First-principles data

Task: estimate the PBEsol result for GeSi2N4 (space group Pm, No. 6).
Answer: computed band-gap energy 3.66 eV

Task: estimate the PBEsol result for the V_Ge× defect in Sr2GaAl2Ge (space group Pmm2, No. 25) (periodic cell with 24 atoms).
Answer: density of electronic states g(E) within roughly 0.4 eV on either side of the Fermi level 0.516 states/eV per atom

Task: estimate the HSE06 result for jadeite (NaAlSi2O6) (space group C2/c).
Answer: computed band-gap energy 7.08 eV

Q: What does PBE give for alpha-NaAlO2 (space group R-3m, No. 166) (+1.2% biaxial strain in the (0001) plane, indexed on the ordered cell)?
A: The unit-cell edge length a is 2.935 Å and the lattice parameter c is 16.04 Å.
Experiment gives NaAlO2 (α-NaFeO2 type, R-3m) a = 2.868, c = 15.88 Å (high-pressure form, synthesised at 110 kbar and 900 C).

Task: estimate the LDA result for ZnCdTiSnO6 (space group R3, No. 146).
Answer: computed band-gap energy 2.31 eV

Task: estimate the PBEsol result for the Bi_Te defect (site 2 of 2) in Ba2GeSe2Te2 (space group P21/m, No. 11) (1 out of 8).
Answer: total spin magnetic moment of the cell 1 Bohr magnetons and largest atomic spin magnetic moment 0.216 Bohr magnetons

Task: estimate the r²SCAN+rVV10 result for the Pb_Ga defect (9-fold site) in Ti5Ga4 (space group P63/mcm, No. 193) (1 out of 16).
Answer: energy of substitution 0.70 eV

Q: What does PW91 give for LaScH4 (space group R-3m)?
A: The density of electronic states g(E) within roughly 0.2 eV on either side of the Fermi level is 0.327 states/eV per atom.

Q: What does optB88-vdW give for a freestanding sheet of Ti3SnS8 (space group P-3m1, No. 164) (1 monolayer) (remark: doubtful)?
A: The density of electronic states g(E) within roughly 0.2 eV on either side of the Fermi level is 0.081 states/eV per atom.

Q: What does r2SCAN give for a (010)-oriented surface of alumotantite (AlTaO4) (11.3 Å slab)?
A: The CBM depth below vacuum is 3.48 eV.

Q: What does PBEsol+D3 give for Mg2CdZnO4 (space group P3m1, No. 156)?
A: The hole conductivity effective mass (directional harmonic mean) is 0.925 m₀.

Q: What does PET-OMat-S (machine-learned potential) give for Cu3TaS2Te2 (space group Cmm2)?
A: The E_f is -0.45 eV per atom.

Task: estimate the PBE+D3(BJ) result for InGaS2 (space group P63mc).
Answer: unit-cell edge length a 3.727 Å, lattice parameter c 15.85 Å, volumetric mass density 4.332 g/cm3, avg. NN distance rNN 2.445 Å and mean interlayer distance 7.923 Å

Q: What does PBEsol give for a (110) slab of CoFe (about 10 Å thick, with palladium in place of the outermost iron)?
A: The vacuum work function is 5.10 eV.

Task: estimate the vdW-DF-C09 result for the (110) LuAuSn surface (space group F-43m, No. 216) (4.7 Å slab) (remark: doubtful: it includes the strain energy of another functional's geometry).
Answer: specific surface energy 1.47 J m⁻²

Q: What does PBEsol give for the H_i× defect in half-Heusler TiCoSb (space group F-43m, No. 216) (periodic cell with 24 atoms) (remark: doubtful)?
A: The total spin magnetic moment of the cell is 0.181 Bohr magnetons and the largest atomic spin magnetic moment is 0.032 Bohr magnetons.

Q: What does PBEsol give for the (100) CsPbBr3 surface (space group I4/mcm, No. 140) (4.1 Å slab)?
A: The specific surface energy is 0.21 J m⁻².

Q: What does PBE+rVV10L give for the V_Te× defect (next to 3 As) in Ge2As2Te5 (space group P-3m1, No. 164) (periodic cell with 36 atoms) (remark: doubtful: the moment doesn't fit the electron count, so bands are partly filled on this k-mesh)?
A: The total spin magnetic moment of the cell is 1.49 Bohr magnetons and the largest atomic spin magnetic moment is 0.132 Bohr magnetons.

Task: estimate the PBE0@PBE result for the (001) cubic CsO4Cl surface (12.1 Å slab).
Answer: computed minimum direct band gap 8.084 eV

Q: What does LAK give for Y2ScTl9 (space group P-3m1)?
A: The density of electronic states g(E) within roughly 0.4 eV on either side of the Fermi level is 0.475 states/eV per atom.

Task: estimate the r2SCAN result for the (11-20) ordered Zr0.25Ti0.75N surface (space group R-3m, No. 166) (6.1 Å slab).
Answer: density of electronic states g(E) within roughly 0.2 eV on either side of the Fermi level 0.482 states/eV per atom

Task: estimate the HSEsol result for the (001) tetragonal rutile SnO2 surface (6.5 Å slab).
Answer: computed minimum direct band gap 2.225 eV
Measurements on bulk SnO2 (rutile, P42/mnm) find a band gap of 3.8 eV (powder, UV-vis-NIR diffuse reflectance).

Q: What does PBEsol give for the V_N× defect (site 4 of 4) in SiGe2N4 (space group P21/m, No. 11) (periodic cell with 28 atoms) (remark: doubtful: the moment doesn't fit the electron count, so bands are partly filled on this k-mesh)?
A: The total spin magnetic moment of the cell is 0.701 Bohr magnetons and the largest atomic spin magnetic moment is 0.065 Bohr magnetons.

Task: estimate the PBEsol result for Al4GeO8 (space group C2/m, No. 12).
Answer: mean atomic volume 10.0 A^3/atom

Task: estimate the rev-vdW-DF2 result for a sheet of graphite (C) (space group P63/mmc) (4 layers).
Answer: energy of cleavage 0.39 J m⁻²

Q: What does LDA give for the (11-20) WN2 surface (space group P-6m2, No. 187) (5.8 Å slab)?
A: The vacuum work function is 4.18 eV.

Q: What does MACE-MPA-0 (machine-learned potential) give for the Zn_Ge× defect (site 2 of 2) in MgZnGe2O6 (space group R3, No. 146) (40-atom supercell, elemental reference states)?
A: The formation enthalpy is 3.58 eV.

Task: estimate the LDA result for the C_B defect in MgTiB4 (space group P6/mmm, No. 191) (2.78% C doping).
Answer: unit-cell edge length a 2.997 Å, lattice parameter c 6.721 Å, ⟨dNN⟩ (dopant site, 3-fold coordination) 1.669 Å and volume change per atom -0.495 %

Task: estimate the LDA result for NbSSe (space group P63mc, No. 186).
Answer: density of electronic states g(E) within roughly 0.2 eV on either side of the Fermi level 0.866 states/eV per atom

Q: What does PET-OMat-S (machine-learned potential) give for Al2InAs3 (space group Cmc21, No. 36)?
A: The ΔH_mix relative to InAs (P3m1) and AlAs (P3m1) is 1.971 meV/atom.

Q: What does r2SCAN give for Cd4HgTeSe4 (space group Cm)?
A: The average distance from Te to its 4 nearest neighbors is 2.814 Å and the average distance from Se to its 4 nearest neighbors is 2.672 Å.

Task: estimate the PET-MAD-S 1.6 (machine-learned potential) result for the P_S defect (site 2 of 6) in CdZn5S6 (space group P3m1, No. 156) (1 out of 18).
Answer: energy of substitution 2.13 eV